Comparing methods with experiment: band gap

CdGa2S4 (I-4): calculated: PBE 2.36 eV; HSE06+D3 3.44 eV; HSE06@PBE 3.39 eV; LDA 2.17 eV | experiment: 3.44 eV; 3.58 eV (reflection spectra)
Mg2SnS4 (Pnma): calculated: r2SCAN 2.67 eV; PBE0 3.94 eV; LDA 1.82 eV; PBE 2.10 eV; HSE06 3.24 eV | experiment: 2.05 eV (orthorhombic, approximate)
TiSi2-type RuAl2: calculated: HSE03 0.44 eV; HSE06 0.59 eV; PBE 0.08 eV; TM 0.16 eV; MS2 0.20 eV | experiment: 0.3 eV (polycrystal, 95% dense, Arrhenius fit of resistivity above 500 K)
Nb5GaSn2 (I4/mcm): calculated: PBE 0.00 eV; r2SCAN+rVV10 0.00 eV; r2SCAN 0.00 eV | experiment: 0 eV (a metal, no gap)